## LaYAl2O6 (Pm)
SevenNet-l3i5 (machine-learned potential) results
wavenumber of the lowest-lying optical phonon at the Brillouin zone centre (negative if imaginary): -203.9 cm-1

## rhombohedral ordered CdSe0.5Te0.5 (R-3m)
DFT (PBEsol) results
DOS near EF (about ±0.2 eV): 0.318 states/eV per atom
Fermi velocity averaged over the Fermi surface: 4.765 10⁵ m/s

## orthorhombic ordered Sn0.25Ge0.25Si0.5O2 (Pmmm)
PET-MAD-S 1.6+D3(BJ) (machine-learned potential) results
average volume per atom: 9.2 A^3/atom

## trigonal KMgNiO6I (P312), +2.4% biaxial strain in the (0001) plane
r2SCAN meta-GGA results
average volume per atom: 15.7 A^3/atom

## monoclinic K2Na4Mn3O6 (C2/c)
r2SCAN meta-GGA results
highest spin magnetic moment among all atomic sites: 4.370 μB

## orthorhombic Ge5Si (Imm2), +1.5% biaxial strain in the (001) plane
PET-OMAD-S (machine-learned potential) results
average volume per atom: 22.6 A^3/atom

## Ge3Sn (P3m1)
PET-OMAD-S (machine-learned potential) results
average volume per atom: 25.7 A^3/atom

## trigonal Mo3Ru6Ni (P3m1), +1.5% uniaxial strain along [1-100], other dimensions held
DFT (PBEsol) results
mean nearest-neighbor separation: 2.621 angstrom
shortest Ru–X distance (X in the first shell): 2.543 angstrom
maximum distance from Ru to its first-shell neighbors: 2.744 angstrom

## monoclinic InScO3 (C2/m)
DFT-LDA results
computed band gap: 2.80 eV

## monoclinic ordered Ga0.875Al0.125P0.75Sb0.25 (Pm), -1% biaxial strain in the (001) plane
DFT (PBEsol) results
a-axis lattice constant: 9.363 angstrom
length of lattice vector b: 3.911 angstrom
c-axis length: 9.529 angstrom
crystallographic density Dx: 4.500 g/cm3
mean nearest-neighbor separation: 2.379 angstrom
shortest Al–X distance (X in the first shell): 2.318 angstrom

## tetragonal TiO2 (titania) (P4_2/nmc)
DFT (PBE) results
average volume per atom: 10.1 A^3/atom
measured: TiO2 (P42/mnm): volume = 10.41 Å³/atom (diffraction)

## 4H-Ge (P63/mmc), +2% biaxial strain in the (0001) plane
DFT (PBEsol) results
remark: doubtful
wavenumber of the lowest-lying optical phonon at the Brillouin zone centre (negative if imaginary): 45.87 cm-1